With HSE06, we obtain for Sc4RuIr (space group No. 97) (at 4 GPa) a bulk modulus K of 122 GPa.
Calculations on GaBr2 (digallium tetrabromide) (space group No. 8) with mTASK yield an electron effective mass m* of 1.13 m₀.
Calculations on AlAu3O6 (space group No. 2) with r2SCAN yield a bulk modulus K of 145 GPa.
With PBEsol, we obtain for Mg4Sc2N (space group I4/mmm) a D(E) averaged from about 0.2 eV below to about 0.2 eV above EF of 1.053 states/eV per atom, a GH of 34.52 GPa, a modulus of elasticity (Hill average) of 86.12 GPa, a C11 of 97.49 GPa, a C12 of 50.62 GPa and a C13 of 36.07 GPa.
With r2SCAN, we obtain for V2NiRu7Si6 (space group Fmm2) (-1.5% biaxial strain in the (001) plane) an a-axis lattice constant of 8.096 Å, a unit cell dimension b of 8.106 Å, a lattice parameter c of 11.97 Å, a theoretical density of 8.762 g/cm3, an average nearest-neighbor distance of 2.419 Å and a distance from vanadium to the closest atom in its first coordination shell of 2.469 Å.
Calculations on Ca2Cu2PAs (space group No. 187) with rSCAN yield a volume per atom of 19.1 A^3/atom.
With PBEsol, we obtain for a 2D sheet of Sn4Se3Te a conduction band minimum below the vacuum level of 3.52 eV.
With PET-OMAD-S+D3(BJ) (machine-learned potential), we obtain for ZnBi2Te (space group No. 160) (on the lattice of ZnSb2Te) a bulk modulus K of 58 GPa.
Calculations on Zr2SnSSe5 (space group Cm) with PET-MAD-S 1.6+D3(BJ) (machine-learned potential) yield a volume per atom of 25.3 A^3/atom.
Calculations on AlO (aluminium(II) oxide) (space group No. 44) with r2SCAN (remark: doubtful) yield an electron effective mass m* of 0.70 m₀.
Calculations on Pd8SeS (space group No. 81) (+0.8% uniaxial strain along [100]) with PBEsol yield a volume per atom of 14.9 A^3/atom.
Calculations on CaNb2In4 (space group No. 139) with r2SCAN yield a D(E) averaged from about 0.2 eV below to about 0.2 eV above EF of 0.550 states/eV per atom, a GH of 52.42 GPa, a modulus of elasticity (Hill average) of 132.2 GPa, a C11 of 135.9 GPa, a C12 of 83.68 GPa and a C13 of 54.23 GPa.
With rVV10, we obtain for borazine (BNH2) (at 1 GPa) a lowest zone-centre optic mode frequency (negative when imaginary) of 57.78 cm-1.
With GW (G₀W₀@HSE06), we obtain for ScBiO4 (space group No. 65) a calculated Eg of 2.42 eV.
With r2SCAN, we obtain for Sr3Hg2P4 (space group C2/m) a heat of formation of -0.84 eV/atom.
Calculations on Ni4Si (space group No. 129) (on the lattice of Pt4Si) with PBEsol yield a D(E) averaged from about 0.2 eV below to about 0.2 eV above EF of 1.471 states/eV per atom, a DOS spin polarization near EF of -62.79 % and a maximum spin magnetic moment on a single atom of 0.737 Bohr magnetons.
With TM, we obtain for MnNi3Co3Pt (space group No. 99) a D(E) averaged from about 0.2 eV below to about 0.2 eV above EF of 0.806 states/eV per atom, a DOS spin polarization near EF of -53.13 % and a maximum spin magnetic moment on a single atom of 3.300 Bohr magnetons.
When Ag2GeS3 (Cmc21) is measured, the volume is 22.06 Å³/atom (diffraction). Calculations on Ag2GeS3 (space group Cmc21) with HSE06 yield a volume per atom of 22.6 A^3/atom.
Calculations on Ba4Ge3O10 (space group No. 139) with MACE-MPA-0 (machine-learned potential) yield a volume per atom of 13.7 A^3/atom.
Calculations on Rb2MoWCl12 (space group R-3m) (+1.5% biaxial strain in the (0001) plane) with HSE06 yield a magnetization M of 0.12 μB per atom.
With LDA, we obtain for MnRhCoGe (space group No. 216) a heat of formation of -0.23 eV/atom.
Calculations on In2Al5GaTe4S4 (space group No. 8) with B3LYP yield a calculated Eg of 1.10 eV.
Calculations on Y2Cr2C3 (space group No. 12) with r2SCAN yield a volume per atom of 13.4 A^3/atom.
Calculations on In2Ti2O7 (space group No. 12) with SevenNet-l3i5 (machine-learned potential) yield a GH of 39.46 GPa, a modulus of elasticity (Hill average) of 106.8 GPa, a VRH Poisson's ratio of 0.353, a longitudinal sound velocity vl (polycrystalline) of 6.109 km/s, a S-wave velocity of the polycrystalline material of 2.913 km/s and a Debye temperature (elastic) of 402.8 K.